We ran GGA-PBEsol on Au₃Rb₂Cs (space group P4/mmm, tetragonal) and found that its atomic volume is 33.8 A^3/atom.
We ran LDA on Cu₂NiMo (space group P4mm, tetragonal) and found that its atomic volume is 11.7 A^3/atom.
When InAg₅ (space group P4/mmm, tetragonal) is calculated with HSE, the calculated energy gap is 0.00 eV.
We ran r²SCAN+D3(BJ)-ATM on ordered Rb₀.₇₅K₀.₂₅I (space group Cmmm, orthorhombic) (under biaxial strain of -2% in the (001) plane) and found that its energy relative to the unstrained structure is 2.760 meV per atom and its mean in-plane stress (negative in compression) is -0.476 GPa.
When GaTaHf (space group P4/nmm, tetragonal) is calculated with r²SCAN, the ρ_0λ along c is 21.71 10⁻¹⁶ Ω m².
We ran HSE on Nb₄MoN₅ (space group P6̄m2, hexagonal) and found that its E_form is -1.08 eV/atom.
When SrLiAs (space group P6₃/mmc, hexagonal) is calculated with LDA, the calculated E_g^dir is 1.187 eV.
When NiTaB (space group Cmcm, orthorhombic) is calculated with r²SCAN+rVV10, the DOS within ~0.2 eV of E_F is 0.320 states/eV per atom.
When ZnPtRhMn (space group F4̄3m, cubic) is calculated with PET-OMat-S (machine-learned potential), the E_form is -0.43 eV/atom.
We ran SCAN on ZnMg₂S₃ (space group P3̄m1, trigonal) (remark: doubtful: it includes the strain energy of another functional's geometry) and found that its E_form is -1.33 eV/atom.
When ordered Sc₀.₅Al₀.₅N (space group P3m1, trigonal) is calculated with HSE, the calculated energy gap is 4.44 eV.
We ran HSE on ordered Ta₃Mo₀.₅W₁.₅ (space group Amm2, orthorhombic) and found that its calculated energy gap is 0.00 eV.
We ran HSE on VCo2Zn (space group P4/mmm) (+4.5% shear strain between [110] and [001]) and found that its DOS within ~0.2 eV of E_F is 0.566 states/eV per atom, its Fermi velocity averaged over the Fermi surface is 2.926 10⁵ m/s, its energy relative to the unstrained structure is 6.168 meV per atom and its shear stress σ_s is 3.937 GPa.
We ran WC on GaTlAg₂O₄ (space group P3̄m1, trigonal) (remark: doubtful: it includes the strain energy of another functional's geometry) and found that its E_form is -0.81 eV/atom.
When Cd₂Ni₃W (space group P4/mmm, tetragonal) is calculated with MS0, the DOS within ~0.2 eV of E_F is 0.563 states/eV per atom.
When Cd₂Rh₃Sb (space group P3̄m1, trigonal) (using the Rh₃Zn₂Sb cell parameters) is calculated with LDA, the DOS within ~0.2 eV of E_F is 0.593 states/eV per atom.
When t-HfO₂ (under biaxial strain of +2.4% in the (100) plane) is calculated with GGA-PBEsol (remark: without LO-TO splitting), the top zone-centre optical mode is 661 cm⁻¹. When unstrained HfO2 (P21/c) is measured, the highest zone-centre phonon is 773 cm⁻¹ (Raman scattering).
When GeHfO₃ (space group R3m, rhombohedral) is calculated with LDA, the calculated energy gap is 3.52 eV.
When PbIn₂CdO₆ (space group R3, rhombohedral) is calculated with SevenNet-l3i5 (machine-learned potential), the compression modulus is 129 GPa.
We ran GGA-PBEsol on AuKRbAs (space group P2₁/m, monoclinic) and found that its compression modulus is 21 GPa.
We ran r²SCAN on Ga₂B₃P₅ (space group Imm2, orthorhombic) and found that its compression modulus is 125 GPa.
When Mg₂Ni₃W (space group P4/mmm, tetragonal) is calculated with HSE, the E_form is 0.00 eV/atom.
When Sr2Au (space group I4/mmm) is calculated with r²SCAN+SOC, the calculated energy gap is 0.00 eV.
When TiGe2O6 (space group P-31m) (on the lattice of TiSn2O6) is calculated with r²SCAN (remark: without LO-TO splitting), the top zone-centre optical mode is 591 cm⁻¹.